ordered CrSeCl0.5I0.5 (Pmm2) | r²SCAN+rVV10 | total magnetic moment per atom 1.00 μ_B/atom
ordered In0.75Ga0.25Se0.5S0.5 (Cm) | HISS | calculated maximum bandgap in the neighbourhood of the Fermi energy 2.396 eV | calculated gap between the highest occupied and lowest unoccupied levels 2.396 eV
Pb2SeTe (Pmm2) | hybrid DFT (HSE06) | calculated band gap Eg 0.89 eV; vs experiment: PbSe0.5Te0.5 (alloy, Fm-3m): band gap 0.3 eV (300 K, optical gap)
Ti5Al11 (P4mm) | hybrid DFT (HSE06) | density of states within about 0.4 eV of the Fermi energy 0.310 states/eV per atom
LaZn3Al (I4mm), (100) facet, d_slab = 8.6 Å | DFT (r2SCAN) | vacuum work function 3.60 eV
BaLaRu2Ge2 (P4mm), Ni-on-Ru substitution (NiRu), 1 in every 8 substituted | DFT (PBEsol) | density of states within about 0.4 eV of the Fermi energy 0.677 states/eV per atom
IrGe (Pnma) | HISS+SOC | density of states within about 0.2 eV of the Fermi energy 0.413 states/eV per atom
MgCd2Hg2Se5 (I-4m2), (100) surface, 6.5 Å film | DFT (r2SCAN) | surface energy per unit area 0.35 J/m2
β-NaFeO2-type ZnGeN2, W-on-Ge substitution (WGe), 1 in every 8 substituted | DFT (PBEsol) | calculated maximum bandgap in the neighbourhood of the Fermi energy 1.964 eV | calculated gap between the highest occupied and lowest unoccupied levels 0.000 eV; vs experiment: undoped ZnGeN2 (Pna21): band gap 3.2 eV
Pd2Cu3 (C2/m), Li-on-Pd substitution (LiPd), 1 in every 12 substituted | DFT (r2SCAN) | a 8.234 Å | b-axis lattice constant 3.734 Å | c 5.829 Å | average bond length at the dopant site (12 nearest neighbors) 2.615 Å | lattice volume change on a per-atom basis -0.785 %
TiTaWRu (P4mm) | hybrid DFT (HSE06) | calculated band gap Eg 0.00 eV
NaBGeO4 (I-4), (100) surface, 9.6 Å film | LAK (remark: doubtful: it includes the strain energy of another functional's geometry) | surface energy per unit area 1.50 J/m2